Crystal	Symmetry	Case	Theory	Calculated smallest direct gap [eV]	experiment
Ga5AlN6	#157	-	r²SCAN	2.519	-
La4N3F3	#10	-1.5% (001) biaxial strain	HSEsol	1.973	-
InAl2P3	#25	-3.6% (010) biaxial strain	HSE06@PBE	1.660	-
GaAl2As3	P3m1	+2.4% biaxial strain in the (0001) plane, other dimensions held	HSE06	1.467	-
W4S5Se3	Cm	Cm order with 35% unlike pairs	r²SCAN	1.326	-
Sn2PtS5Se	#8	+3% (100) biaxial strain	GW (G0W0 from PBE)	1.704	-
C	#148	-	PBEsol	4.695	C (diamond, Fd-3m): smallest direct gap = 7.5 eV (approximate)
Mg2SSe	#115	+2% (001) biaxial strain	HSE06	3.821	-
Ga2TeSe	#8	shear strain of +1.5% between the [100] and [010] directions	r2SCAN+D3(BJ)	1.176	GaTe0.5Se0.5 (alloy, monoclinic, C2/m): band gap = 1.8 eV (nanostructure, photoluminescence)
GeSnSe4	-	atomically thin sheet	HSE06	1.013	-
rutile HfO2	-	-	GW (G0W0 from PBE)	5.520	HfO2 (phase not stated): smallest direct gap = 5.9 eV
CdZnCl4	-	atomically thin sheet	PBE	4.031	-